{"formula": "K3NaTe2O8", "sg": "P-3m1", "xc": "DFT-r2SCAN", "volume per atom [Å3/atom]": 17.3}
{"formula": "In1 Ti1", "sg": "Pm-3m, No. 221", "case": "lattice parameters set to HfIn values", "xc": "DFT-r2SCAN", "near-Fermi-level density of states (DOS, window half-width ≈ 0.2 eV) [states/eV per atom]": 1.061, "spin polarization ratio near the Fermi energy [%]": 50.86, "maximum local spin moment [Bohr magnetons]": 0.894}
{"formula": "Mo1 S5 Se3 W3", "sg": "Pm, No. 6", "case": "4 GPa", "xc": "PBE0@PBE", "calculated lowest direct bandgap [eV]": 2.310}
{"formula": "Ag1 Al1 Cu1 Pt1", "sg": "Pmmm, No. 47", "xc": "AM05", "ΔEf [eV atom⁻¹]": -0.37}
{"formula": "LiNbO3-type TiFeO3", "case": "-0.5% (0001) biaxial strain", "xc": "MACE-MPA-0 (machine-learned potential)", "volume per atom [Å3/atom]": 11.0, "measured": "unstrained TiFeO3 (R-3): volume 10.53 Å³/atom (diffraction)"}
{"formula": "Ta1 V1 W2", "sg": "Pmmm, No. 47", "xc": "PET-MAD-S 1.6 (machine-learned potential)", "incompressibility [GPa]": 198}
{"formula": "Au1 Co1 In1 Pd1", "sg": "F-43m, No. 216", "case": "4 GPa", "xc": "DFT-PBEsol", "density of states at the Fermi level [states/eV per atom]": 1.433, "avg. Fermi velocity vF [10⁵ m/s]": 2.036, "spin polarization ratio near the Fermi energy [%]": -75.34, "maximum local spin moment [Bohr magnetons]": 1.578}
{"formula": "orthorhombic NiGe", "sg": "Pnma", "xc": "DFT-PBE", "volume per atom [Å3/atom]": 13.8, "measured": "volume 13.40 Å³/atom (diffraction)"}
{"formula": "As1 Ga2 P1", "sg": "P3m1, No. 156", "case": "(10-10) in-plane biaxial strain of -3%, no out-of-plane cell relaxation", "xc": "r2SCAN+D3(BJ)", "strain energy Es [meV atom⁻¹]": 27.48, "mean biaxial stress (tension positive) [GPa]": -7.136}
{"formula": "Ni3 Pd1", "sg": "Fm-3m, No. 225", "case": "3 GPa", "xc": "PET-OMat-S (machine-learned potential)", "volume per atom [Å3/atom]": 11.9}
{"formula": "niobium-three-tin", "sg": "Pm-3m, No. 221", "case": "-1% (111) biaxial strain", "xc": "DFT-r2SCAN", "near-Fermi-level density of states (DOS, window half-width ≈ 0.2 eV) [states/eV per atom]": 0.932, "strain energy Es [meV atom⁻¹]": 3.845, "mean biaxial stress (tension positive) [GPa]": -3.089}
{"formula": "ilmenite-type lithium metaniobate", "xc": "HSE06@PBE", "calculated bandgap [eV]": 5.85, "measured": "LiNbO3 (R3c): band gap 4.09 eV (UV absorption edge)"}
{"formula": "ZrMo3N4", "sg": "P-3m1", "xc": "DFT-r2SCAN", "a-axis length [Å]": 2.900, "unit-cell edge length c [Å]": 11.52, "mass per unit volume [g/cm3]": 8.614, "⟨dNN⟩ [Å]": 2.186}
{"formula": "Sr2PbSnO6", "sg": "P4/mmm", "xc": "DFT-PBEsol", "ΔEf [eV atom⁻¹]": -1.99}
{"formula": "Ga2 In1 Sb3", "sg": "Imm2, No. 44", "case": "+2% (001) biaxial strain", "xc": "DFT-PBEsol", "strain energy Es [meV atom⁻¹]": 4.992, "mean biaxial stress (tension positive) [GPa]": 1.341}
{"formula": "O6 Pb1 Sr1 Zr2", "sg": "P4/mmm, No. 123", "xc": "DFT-PBE", "calculated lowest direct bandgap [eV]": 3.066}